DFT results

Q: What does PBE+D3(BJ) give for trigonal Ca3PbI8 (space group P-3m1, trigonal)?
A: The mean atomic volume is 40.0 Å^3/atom.

Q: What does MACE-MPA-0+D3(BJ) (machine-learned potential) give for monoclinic indium tantalate?
A: The mean atomic volume is 12.3 Å^3/atom.
Experiment gives it a volume of 11.98 Å³/atom (diffraction).

Q: What does PBEsol give for trigonal magnesium phosphide (space group P-3m1, trigonal)?
A: The mean atomic volume is 19.2 Å^3/atom.
In the lab, Mg3P2 (Pn-3m) shows a volume of 20.75 Å³/atom (diffraction).

Q: What does PBE give for monoclinic Ni8GeSi3 (space group Pm, monoclinic)?
A: The mean atomic volume is 11.3 Å^3/atom.

Q: What does PBE give for trigonal LiAg2 (space group P-3m1, trigonal)?
A: The mean atomic volume is 16.9 Å^3/atom.

Q: What does SevenNet-0 (machine-learned potential) give for Na2TaNbO6 (space group R3)?
A: The mean atomic volume is 12.4 Å^3/atom.

Q: What does PET-OMat-S (machine-learned potential) give for WMo (space group Cmme)?
A: The mean atomic volume is 16.0 Å^3/atom.

Q: What does PBE give for wurtzite GaP (space group P63mc)?
A: The mean atomic volume is 20.8 Å^3/atom.
In experiments on GaP (F-43m), the volume is 20.24 Å³/atom (diffraction).

Task: estimate the LDA result for tetragonal SnPbSeTe (space group P4/nmm, tetragonal).
Answer: mean atomic volume 29.5 Å^3/atom

Q: What does PBE+D3(BJ) give for wurtzite AlN (space group P63mc)?
A: The mean atomic volume is 10.5 Å^3/atom.
Measurements on AlN (P63mc) find a volume of 10.43 Å³/atom (diffraction).

Q: What does PET-OMAD-S (machine-learned potential) give for TiTa2W3 (space group P2/m)?
A: The mean atomic volume is 16.2 Å^3/atom.

Task: estimate the MACE-MPA-0 (machine-learned potential) result for tetragonal ScInGa4Al2N8 (space group I-4m2, tetragonal).
Answer: mean atomic volume 12.2 Å^3/atom

Task: estimate the SevenNet-l3i5 (machine-learned potential) result for GaInO3 (space group R32).
Answer: mean atomic volume 11.6 Å^3/atom
In the lab, GaInO3 (P63/mmc) shows a volume of 11.42 Å³/atom (diffraction).

Task: estimate the rev-vdW-DF2 result for TiCrCl6 (space group R3).
Answer: mean atomic volume 22.9 Å^3/atom

Q: What does PET-MAD-S 1.6+D3(BJ) (machine-learned potential) give for monoclinic YGaAlN3 (space group Cc, monoclinic)?
A: The mean atomic volume is 12.7 Å^3/atom.

Task: estimate the MACE-MPA-0 (machine-learned potential) result for cubic Ga8PN7 (space group Fm-3m, cubic).
Answer: mean atomic volume 10.7 Å^3/atom